{"formula": "calcium silver arsenide (CaAgAs)", "sg": "F-43m, No. 216", "xc": "r2SCAN-L", "atomic volume [Å^3/atom]": 23, "measured": "CaAgAs (P-62m): volume 21.32 Å³/atom (diffraction)"}
{"formula": "lanthanum indium selenide (LaInSe3)", "sg": "Pnma, No. 62", "case": "on the lattice of LaLuSe3", "xc": "DFT-PBEsol", "remark": "doubtful", "mean high-frequency relative permittivity": 11.08, "static refractive index n(0) averaged over directions": 3.329}
{"formula": "hexagonal Fe3Sn", "case": "+5.4% shear strain between [11-20] and [0001]", "xc": "DFT-HSE06", "density of electronic states g(E) within roughly 0.2 eV on either side of the Fermi level [states/eV per atom]": 0.294, "spin polarisation near the Fermi level [%]": -18.75, "maximum local spin moment [Bohr magnetons]": 3.087, "elastic strain energy [meV/atom]": 4.213, "shear component of the stress tensor [GPa]": 1.865, "measured": "unstrained Fe3Sn (P63/mmc): ordered moment 2.27 μB (single crystal, for Fe, 2 K, SQUID saturation magnetisation per Fe)"}
{"formula": "Nb", "sg": "Fd-3m", "xc": "rSCAN", "density of electronic states g(E) within roughly 0.2 eV on either side of the Fermi level [states/eV per atom]": 0.965}
{"formula": "sodium actinium yttrium telluride (Na2AcYTe4)", "sg": "P2/m, No. 10", "xc": "rVV10", "remark": "doubtful: it includes the strain energy of another functional's geometry", "ΔH_f [eV per atom]": -1.3}
{"formula": "Nb5Ni intermetallic", "sg": "P4/mmm, No. 123", "xc": "HSEsol", "C33 [GPa]": 272.1, "C44 [GPa]": 13.80, "polycrystalline Poisson's ratio ν (Hill average)": 0.439, "longitudinal sound velocity v_l (polycrystalline) [km s⁻¹]": 5.067, "polycrystalline transverse sound velocity [km s⁻¹]": 1.671, "Debye temperature from elastic constants [K]": 223.6}
{"formula": "Hf2Ru", "sg": "P-3m1", "xc": "RPA@r2SCAN", "ΔH_f [eV per atom]": -0.3}
{"formula": "hexagonal C40 TiSi2", "xc": "DFT-r2SCAN", "density ρ [g cm⁻³]": 4.119, "average distance from each atom to its closest neighbor [Å]": 2.563, "unit cell dimension a [Å]": 4.707, "lattice constant c [Å]": 6.557, "mean bond length between the Ti site and its 10 nearest neighbours [Å]": 2.665, "measured": "TiSi2 (Fddd): density 4.1 g/cm³; TiSi2 (P6422): a = 4.71, c = 6.53 Å (film, convergent-beam electron diffraction with pattern matching)"}
{"formula": "BaSrCa2Bi2O", "sg": "I4mm, No. 107", "xc": "MS2", "hole effective mass (harmonic mean over directions) [m₀]": 0.184}
{"formula": "sodium gallium aluminum oxide (Na2GaAlO4)", "sg": "I-4, No. 82", "xc": "DFT (LDA)", "theoretical lowest direct bandgap [eV]": 3.702}
{"formula": "lanthanum copper oxide (LaCuO2)", "sg": "P63/mmc, No. 194", "xc": "PET-MAD-S 1.6+D3(BJ) (machine-learned potential)", "C44 [GPa]": 11.26, "polycrystalline Poisson's ratio ν (Hill average)": 0.386}
{"formula": "calcium copper silicide (Ca2CuSi)", "sg": "Amm2, No. 38", "case": "on the lattice of Ca2IrSi", "xc": "DFT-r2SCAN", "theoretical energy band gap [eV]": 0.0}
{"formula": "CrCoPd2 intermetallic", "sg": "P4/mmm, No. 123", "xc": "HISS", "remark": "doubtful: it relaxed to a cell whose proportions differ from the given one's by over 8%", "C13 [GPa]": 123.8, "C33 [GPa]": 131.5, "C44 [GPa]": 54.57, "maximum local spin moment [Bohr magnetons]": 3.984, "polycrystalline Poisson's ratio ν (Hill average)": 0.384, "longitudinal sound velocity v_l (polycrystalline) [km s⁻¹]": 4.351}
{"formula": "In2TeSe", "sg": "P-6m2, No. 187", "xc": "PET-OMAD-S+D3(BJ) (machine-learned potential)", "atomic volume [Å^3/atom]": 30}
{"formula": "HfTiCSb", "sg": "P63mc", "xc": "DFT-HSE06", "ΔH_f [eV per atom]": -0.8}
{"formula": "HfAs2O6F2", "sg": "P-3m1, No. 164", "xc": "GAM", "remark": "doubtful: it includes the strain energy of another functional's geometry", "ΔH_f [eV per atom]": -1.9}